Computed values

SevenNet-l3i5 (machine-learned potential) run on eta-AuSn4 in Ccce, no. 68, +3.6% uniaxial deformation along [100], cell otherwise fixed finished: E_strained − E_unstrained = 5.027 meV atom⁻¹, σ (uniaxial, tension positive) = 1.621 GPa
HISS run on monoclinic Ni2AgCu5 in C2/m, no. 12, -1% equibiaxial strain in (010) finished: near-Fermi-level density of states (DOS, window half-width ≈ 0.2 eV) = 0.213 states/eV per atom, spin polarisation near the Fermi level = -11.67 %, largest on-site spin moment = 0.946 μ_B
MACE-MPA-0 (machine-learned potential) run on trirutile Ta2VO6, -1% equibiaxial strain in (100) (remark: not the ground state) finished: E_strained − E_unstrained = 1.662 meV atom⁻¹, avg. in-plane stress (+ = tension) = -2.203 GPa
HLE17 run on tetragonal MgC2 (magnesium acetylide) in P42/mnm, no. 136 finished: directional harmonic mean hole mass ⟨1/mh*⟩⁻¹ = 2.656 m_e
PBEsol+DMFT run on WTi5ZrN7 in R3m finished: theoretical band gap Eg = 0.00 eV
r2SCAN run on orthorhombic ordered Zr0.5Ti0.5O2 in Pmmm, no. 47, ε_[010] = -1.2%, uniaxial finished: directional harmonic mean hole mass ⟨1/mh*⟩⁻¹ = 2.115 m_e, E_strained − E_unstrained = 2.292 meV atom⁻¹, σ (uniaxial, tension positive) = -4.922 GPa
r2SCAN run on BaPbAu2As2 in P-3m1, +1.6% biaxial strain in the (11-20) plane, other dimensions held finished: mean distance to the closest neighbouring atom = 2.865 Å, shortest center-to-vertex distance in the Au coordination polyhedron = 2.620 Å, longest Au–neighbour distance in the first coordination sphere = 2.625 Å
r2SCAN run on monoclinic Ti3V2N4 in C2/m, no. 12, at 4 GPa finished: cell parameter a = 9.712 Å, unit cell dimension b = 2.933 Å, c lattice constant = 7.340 Å, density ρ = 5.666 g/cm^3, mean distance to the closest neighbouring atom = 2.018 Å
rMS-RPBEl run on orthorhombic Au2SnBi in Pmmn, no. 59 (remark: doubtful: the average over energy may be far from the value at the Fermi level itself, and can even change the other way) finished: near-Fermi-level density of states (DOS, window half-width ≈ 0.2 eV) = 0.426 states/eV per atom
r2SCAN run on orthorhombic V2Se5 in Pmmn, no. 59 finished: electron band mass = 0.93 m_e
N12 run on rhombohedral LiCa2AgCl6 in R3, no. 146, at 0.5 GPa finished: electron band mass = 0.57 m_e
HSE06+D3 run on triclinic C8H6N2O2S4 in P-1, no. 2, at 1.5 GPa finished: cell parameter a = 4.638 Å, unit cell dimension b = 5.387 Å, c lattice constant = 10.31 Å, density ρ = 1.905 g/cm^3, mean distance to the closest neighbouring atom = 1.291 Å, shortest center-to-vertex distance in the N coordination polyhedron = 1.362 Å; vs experimental value: C8H6N2O2S4 (P-1): a = 4.733, b = 5.627, c = 10.879 Å (single crystal, 298 K, single-crystal X-ray diffraction, on the paper's own axes)